DFT results

Crystal  Space group  Theory  Remark  Formation energy per atom [eV atom⁻¹]  experiment
Ge2InSbTe5  Cm, #8  rev-vdW-DF2  -  -0.11  -
ZrMo5N6  C2/m, #12  AM05  -  -0.72  -
Cu3Co3Ni4  P4mm, #99  DFT (PBE)  -  0.03  -
3C-SiC  F-43m, #216  LAK  doubtful: it includes the strain energy of another functional's geometry  -0.30  formation enthalpy -65.3 kJ/mol (β, cubic, 298 K)
MoNbCo6  P-6m2, #187  DFT (PBEsol)  -  -0.17  -
Ta2O5  I4/mmm, #139  DFT (PBEsol)  -  -2.73  Ta2O5 (phase not stated): formation enthalpy -489 kcal/mol (298 K)
Sc2GaN3  C2/m, #12  PET-OMAD-S (machine-learned potential)  -  -1.43  -
Lu2Ge2O5  P-3m1, #164  r2SCAN+rVV10  -  -2.25  -
In6PAs5  P3m1, #156  PET-OMAD-S (machine-learned potential)  -  -0.19  -
TaSbO5  I4mm, #107  DFT-LDA  doubtful: it includes the strain energy of another functional's geometry  -2.05  -
sinoite (Si2N2O)  -  DFT (PBEsol)  doubtful: it includes the strain energy of another functional's geometry  -1.67  formation enthalpy -888 kJ/mol (powder, 298.15 K, Knudsen-cell mass spectrometry)
In2SiO5  Pnma, #62  DFT (PBE)  -  -1.99  -
In2Al3B3N8  Pm, #6  PET-OMat-S+D3(BJ) (machine-learned potential)  -  -0.76  -
InGaScAlSe6  R3  DFT (PBEsol)  -  -0.81  -
ordered CdSe0.5Te0.5  P-4m2, #115  PBE+D3(BJ)  -  -0.52  -
NaLiBi2O6  R32  DFT (PBE)  doubtful: it includes the strain energy of another functional's geometry  -1.11  -
RbKPb2Cl6  P4/mmm, #123  MACE-MPA-0 (machine-learned potential)  -  -1.56  -
NaLaTi2O6  I-42m, #121  SevenNet-0 (machine-learned potential)  -  -3.07  -
KLaNb2O6  P4/mmm, #123  DFT-LDA  doubtful: it includes the strain energy of another functional's geometry  -3.14  -
LaAgSTe  P21/c, #14  DFT (PBE)  -  -1.27  -
H2TaNbO6  R3, #146  SevenNet-0 (machine-learned potential)  doubtful: it includes the strain energy of another functional's geometry  -1.71  -
ordered Si0.5Ge0.5  Cm, #8  PET-OMAD-S (machine-learned potential)  -  0.01  -
ScB7N8  Imm2  vdW-DF  doubtful: it includes the strain energy of another functional's geometry  -0.89  -
La2FeScO6  P4/mmm, #123  r2SCAN meta-GGA  doubtful: it includes the strain energy of another functional's geometry  -3.13  -